Task: estimate the PET-OMAD-S (machine-learned potential) result for Al at the Ga position in rhombohedral Y2Ir3Ga (R-3m, no. 166) (sublattice concentration 1/4).
Answer: energy of substitution -0.35 eV

Q: What does LDA give for As at the Te position (site 1 of 3) in orthorhombic Cd6STe5 (C222, no. 21) (sublattice concentration 1/20) (remark: doubtful: it includes the strain energy of another functional's geometry)?
A: The energy of substitution is 1.20 eV.

Q: What does SevenNet-0+D3(BJ) (machine-learned potential) give for Br at the O position (4-fold site) in orthorhombic Cd2SnO4 (Pbam, no. 55) (sublattice concentration 1/16)?
A: The energy of substitution is 2.54 eV.

Task: estimate the GGA-PBEsol result for monoclinic La3Li3Bi3Sb (Cc, no. 9).
Answer: mean separation ⟨d⟩ between bismuth and its 3 closest neighbors 2.790 Å and mean separation ⟨d⟩ between antimony and its 3 closest neighbors 2.765 Å

Task: estimate the r²SCAN result for vanadium at the Ti position in cubic Ti6Al2N (Fm-3m, no. 225) (sublattice concentration 1/24) (remark: doubtful: the cells may differ in a second way, such as a distortion that only some of them made, so their differences needn't come from the stated change).
Answer: electronic DOS in a window of about ±0.4 eV centered on the Fermi energy 0.941 states/eV per atom

Q: What does r²SCAN give for monoclinic Fe2P2O7 (010) (C2/m, no. 12) (11.9-Å-thick slab)?
A: The average nearest-neighbor distance is 1.613 Å, the separation of the film's two opposite outermost atomic planes is 10.84 Å and the min. internuclear distance is 1.507 Å.

Q: What does r²SCAN give for Co at the Mn position in tetragonal Rb3MnH5 (I4/mcm, no. 140) (sublattice concentration 1/4) (remark: not the ground state)?
A: The lattice parameter along the a axis is 7.892 Å, the lattice constant c is 11.93 Å, the average distance from the dopant site to its 4 nearest neighbors is 1.646 Å and the relative variation of the volume per atom is -1.387 %.

Task: estimate the TASK result for chalcopyrite BeGeAs2 (110) (15.3-Å-thick slab).
Answer: ionization potential 5.20 eV

Q: What does GGA-PBEsol give for a (001)-oriented slab of ThN (≈13 Å thick, Th → Sc substitution at the outermost Th sites)?
A: The electronic DOS in a window of about ±0.2 eV centered on the Fermi energy is 0.217 states/eV per atom.

Task: estimate the PET-OMat-S (machine-learned potential) result for tetragonal CdZn2SeTe2 (I-4m2, no. 119).
Answer: V/N 29.6 Å³/atom

Q: What does r2SCAN+D4+SOC give for rhombohedral ordered Cd0.8Zn0.2S (11-20) (R3m, no. 160) (6.1-Å-thick slab) (remark: doubtful: it includes the strain energy of another functional's geometry)?
A: The surface energy per unit area is 0.57 J m⁻².

Q: What does HISS give for tetragonal FePt4Pd (P4/mmm, no. 123)?
A: The calculated Eg is 0.00 eV.

Task: estimate the optB88-vdW result for trigonal RhCoNiAl3 (11-20) (P3m1, no. 156) (4.1-Å-thick slab) (remark: doubtful: it includes the strain energy of another functional's geometry).
Answer: surface energy per unit area 1.98 J m⁻²

Task: estimate the optB88-vdW result for a neutral Te vacancy (site 1 of 4) in Zr3TiTe8 (C2/m) (24-atom cell, from the pure elements) (remark: doubtful: it includes the strain energy of another functional's geometry).
Answer: ΔEf 2.84 eV

Task: estimate the HSEsol result for a two-dimensional structure of orthorhombic GaAlS3 (Cmc21, no. 36) (2-layer).
Answer: calculated Eg 3.69 eV

Q: What does optB86b-vdW give for orthorhombic VW2GeSi5 (010) (Fmm2, no. 42) (20.4-Å-thick slab)?
A: The workfunction is 4.51 eV.

Task: estimate the optB88-vdW result for monoclinic Sn3S4Te2 (C2/m, no. 12).
Answer: V/N 27.5 Å³/atom

Q: What does GGA-PBEsol give for Al at the Fe position in hexagonal Sr2FeGa3 (P63/mmc, no. 194) (sublattice concentration 1/6) (remark: not the ground state)?
A: The electronic DOS in a window of about ±0.4 eV centered on the Fermi energy is 0.655 states/eV per atom, the spin polarization near the Fermi level is -32.51 %, the net magnetic moment of the simulation cell (spin only) is 9.38 μ_B and the maximum local spin moment is 2.228 μ_B.

Q: What does GGA-PBEsol give for the (110) surface of Pd3Te2 (Cmcm) (14.8 Å film)?
A: The calculated Eg is 0.00 eV.

Task: estimate the r²SCAN result for the (10-10) surface of Zr2Ga (P63/mmc) (8.3 Å film) (remark: doubtful).
Answer: electronic DOS in a window of about ±0.2 eV centered on the Fermi energy 1.287 states/eV per atom

Experimentally, GaAl2N3 (alloy, P63mc) has a band gap of 4.87 eV (film, optical transmittance and reflectance).
Task: estimate the SOGGA result for GaAl2N3 (P4/nmm).
Answer: calculated widest gap in the density of states around EF 2.349 eV and calculated energy separation between the highest filled and lowest empty states 2.349 eV

Q: What does HSE12s+SOC give for tetragonal YNi2Al2 (100) (I4/mmm, no. 139) (3.9-Å-thick slab)?
A: The workfunction is 4.06 eV.

Task: estimate the HLE17 result for tetragonal In2TeS4 (100) (I4/m, no. 87) (10.9-Å-thick slab).
Answer: calculated Eg 1.80 eV

Task: estimate the PET-OMat-S (machine-learned potential) result for orthorhombic ordered In0.2Al0.8As0.2Sb0.4P0.4 (Imm2, no. 44).
Answer: bulk modulus B 59 GPa